DFT results

Formula & Symmetry & Method & Volume per atom [A^3/atom] & measured \\
\hline
RbCN$_{5}$O$_{2}$ & Cc & HSE06 & 15.9 & volume 14.79 Å³/atom (100 K, diffraction) \\